fcc La [Fm-3m] / r2SCAN / bulk elastic modulus: 22 GPa [expt.: bulk modulus = 24.8 GPa (fcc)]
Al2In4N3As3 [No. 156] / SevenNet-l3i5 (machine-learned potential) / bulk elastic modulus: 76 GPa
TaCa2ScO6 [No. 25] / MACE-MPA-0 (machine-learned potential) / bulk elastic modulus: 103 GPa
Co2IrSi6 [No. 164] / MACE-MPA-0 (machine-learned potential) / bulk elastic modulus: 180 GPa
TiSiGeNbO8 [No. 119] / MACE-MPA-0 (machine-learned potential) / bulk elastic modulus: 191 GPa
SnSi [No. 4] / PET-OMat-S (machine-learned potential) / bulk elastic modulus: 40 GPa
ZnCdMg2O4 [No. 99] / PW91 / bulk elastic modulus: 137 GPa
ZnHgS2 [No. 186] / Stillinger-Weber (force field) / bulk elastic modulus: 87 GPa
ZrCaSb2 [No. 166] / MACE-MPA-0 (machine-learned potential) / bulk elastic modulus: 51 GPa
CuAu-ordered Ga2AsSb [P-4m2] / PBEsol / bulk elastic modulus: 59 GPa
Ni2FeMn [No. 119] / PET-OMat-S (machine-learned potential) / bulk elastic modulus: 53 GPa
Al4ZnNiMn2 [No. 47] / SevenNet-0 (machine-learned potential) / bulk elastic modulus: 128 GPa
Al2CuAg2 [No. 160] / PET-OMat-S (machine-learned potential) / bulk elastic modulus: 96 GPa
cubic lead hafnate / MACE-MPA-0 (machine-learned potential) / bulk elastic modulus: 172 GPa [expt.: PbHfO3 (orthorhombic perovskite, Pbam): bulk modulus = 142 GPa]
rock-salt chromium nitride / PET-OMat-S (machine-learned potential) (remark: not the ground state) / bulk elastic modulus: 196 GPa [expt.: bulk modulus = 257 GPa (powder, 300 K, synchrotron X-ray diffraction in a large-volume press)]
Al2PtTi [No. 225] / PET-OMat-S (machine-learned potential) / bulk elastic modulus: 137 GPa
molybdenum / PBEsol (remark: doubtful) / bulk elastic modulus: 281 GPa [expt.: bulk modulus = 263 GPa (bcc, polycrystal)]
SnGe2 [P3m1] / LDA / bulk elastic modulus: 60 GPa
PdCd2Al [Pm] / MACE-MPA-0 (machine-learned potential) / bulk elastic modulus: 56 GPa
SrI2 [Fm-3m] / r2SCAN / bulk elastic modulus: 24 GPa
MgSb2TiS6 [No. 146] / PET-OMat-S (machine-learned potential) / bulk elastic modulus: 39 GPa
cubic perovskite strontium zirconate / r2SCAN / bulk elastic modulus: 167 GPa [expt.: SrZrO3 (Pnma): bulk modulus = 157 GPa (powder, quoted from McKnight et al. and Knight and Bull)]
K2As4S7 [C2/c] / PET-OMAD-S (machine-learned potential) / bulk elastic modulus: 19 GPa
AlInSc2O6 [No. 146] / SevenNet-0 (machine-learned potential) / bulk elastic modulus: 175 GPa